Computed values

SnSiP₂ [I-42d]
functional: r2SCAN
cell volume per atom: 21.7 Å³/atom

Mn₃Al₂Si [Cmmm]
functional: HSEsol
net magnetic moment μ: 1.74 μ_B/atom

SiS₂ [C2/m]
functional: r2SCAN+rVV10
remark: doubtful: it includes the strain energy of another functional's geometry
E_f: -0.58 eV atom⁻¹
expt.: SiS2 (Ibam): formation enthalpy = -250 kJ/mol (298 K, thermochemical tables)

ScAlCl₆, 2D sheet, +3% biaxial strain in its plane
functional: r2SCAN
remark: doubtful
hole effective mass (harmonic mean over directions): 2.487 m0